{"formula": "SbSe2", "sg": "C2/m", "xc": "r2SCAN+D3(BJ)", "formation energy from the elements [eV atom⁻¹]": -0.24}
{"formula": "tetragonal intermetallic Rh2Zn", "sg": "I4/mmm, No. 139", "xc": "r2SCAN meta-GGA", "formation energy from the elements [eV atom⁻¹]": -0.20}
{"formula": "tetragonal cobalt silicide Co3Si", "sg": "I4/mcm, No. 140", "xc": "r2SCAN meta-GGA", "remark": "doubtful", "formation energy from the elements [eV atom⁻¹]": -0.15}
{"formula": "tetragonal lithium strontium ruthenium oxide LiSr2RuO6", "sg": "I4/m, No. 87", "xc": "r2SCAN meta-GGA", "formation energy from the elements [eV atom⁻¹]": -2.08}
{"formula": "orthorhombic aluminum bismuth selenide AlBi2Se4", "sg": "Pbam, No. 55", "xc": "SG4", "formation energy from the elements [eV atom⁻¹]": -0.43}
{"formula": "cubic intermetallic ScHfCuGa", "sg": "F-43m, No. 216", "xc": "r2SCAN meta-GGA", "formation energy from the elements [eV atom⁻¹]": -0.37}
{"formula": "Ta10Ge7", "sg": "P-31m", "xc": "optB88-vdW", "remark": "doubtful: it includes the strain energy of another functional's geometry", "formation energy from the elements [eV atom⁻¹]": -0.16}
{"formula": "monoclinic intermetallic MnAu6Ag2", "sg": "C2/m, No. 12", "xc": "DFT (PBEsol)", "formation energy from the elements [eV atom⁻¹]": -0.05}
{"formula": "monoclinic tantalum niobium telluride Ta2NbTe4", "sg": "Pm, No. 6", "xc": "SCAN", "remark": "doubtful: it includes the strain energy of another functional's geometry", "formation energy from the elements [eV atom⁻¹]": -0.35}
{"formula": "L12 YPd3", "sg": "Pm-3m, No. 221", "xc": "r2SCAN meta-GGA", "formation energy from the elements [eV atom⁻¹]": -0.90, "experiment": "formation enthalpy = -316 kJ/mol (direct synthesis calorimetry)"}
{"formula": "tetragonal intermetallic Rh3Pt12Cu", "sg": "P4/mmm, No. 123", "xc": "DFT (PBEsol)", "formation energy from the elements [eV atom⁻¹]": -0.03}
{"formula": "cubic intermetallic Sr2AgBi", "sg": "Fm-3m, No. 225", "xc": "MACE-MPA-0 (machine-learned potential)", "formation energy from the elements [eV atom⁻¹]": -0.63}